Benchmark for Na2Li5Sn4 (R-3m)

Volume: calculated: r2SCAN 23.22 Å³/atom | measured: 21.01 Å³/atom (diffraction)